First-principles data

When Ca2CoNi3 [R-3m] is calculated with DFT (r2SCAN), the volume is 15 Å³/atom.
When Rb2MoO4 [Fddd] is calculated with DFT (r2SCAN), the volume is 22 Å³/atom. Measurements on Rb2MoO4 (C2/m) find a volume of 20.24 Å³/atom (diffraction).
When Pb2BrCl3 [Pmc21] is calculated with r2SCAN+rVV10, the volume is 27 Å³/atom.
We ran hybrid DFT (HSE06) on CaGeO3 perovskite [Pnma] and found that its volume is 10 Å³/atom. When it is measured, the volume is 10.32 Å³/atom (diffraction).
When Na4Si2As2O3 [P321] is calculated with DFT (PBE), the volume is 19 Å³/atom.
We ran r2SCAN+rVV10 on Pb(BF4)2 [P-3m1] and found that its volume is 13 Å³/atom.
When LiNpCu2P2 [P-3m1] is calculated with DFT (r2SCAN), the volume is 15 Å³/atom.
When RbFe2Cl2F5 [P21/m] is calculated with r2SCAN+rVV10, the volume is 19 Å³/atom.
We ran DFT (r2SCAN) on BaRhSnF [P4/nmm] and found that its volume is 23 Å³/atom.
We ran DFT (r2SCAN) on Cs4Cu4Se5 [C2/m] and found that its volume is 30 Å³/atom.
We ran r2SCAN+rVV10 on Rb2LiCl3 [Cmcm] and found that its volume is 27 Å³/atom.
When CaMnTe2 [P3m1] is calculated with DFT (r2SCAN), the volume is 33 Å³/atom.
We ran r2SCAN+rVV10 on RbScO2 [P63/mmc] and found that its volume is 14 Å³/atom. Experimentally, RbScO2 (P63/mmc) has a volume of 14.63 Å³/atom (diffraction).
We ran DFT (r2SCAN) on Mn2VAl [Fm-3m] and found that its volume is 14 Å³/atom.
We ran r2SCAN+D3 on ZrNI [Cmcm] and found that its volume is 23 Å³/atom.
We ran DFT (PBE) on Na2AuSb [Cmcm] and found that its volume is 26 Å³/atom. When it is measured, the volume is 25.62 Å³/atom (diffraction).
We ran r2SCAN+D4 on C2NCl3 [P21/m] and found that its volume is 22 Å³/atom.
We ran DFT (r2SCAN) on YIr3Si2 [P6/mmm] and found that its volume is 16 Å³/atom.
We ran PBE0 on CsTl2InF6 [R3] and found that its volume is 21 Å³/atom.
We ran r2SCAN+U+rVV10 on CoBr2 [P-3m1] and found that its volume is 25 Å³/atom.
When NaEr(PO4)F [C2/m] is calculated with DFT (r2SCAN), the volume is 12 Å³/atom. When it is measured, the volume is 11.95 Å³/atom (diffraction).
We ran r2SCAN+rVV10 on Cs3Bi2Cl9 [P-3m1] and found that its volume is 33 Å³/atom.
When KMnFeF6 [F-43m] is calculated with r2SCAN+rVV10, the volume is 14 Å³/atom.
When orthorhombic BaCO3 [Pnma] is calculated with r2SCAN+rVV10, the volume is 15 Å³/atom. In the lab, it shows a volume of 15.19 Å³/atom (diffraction).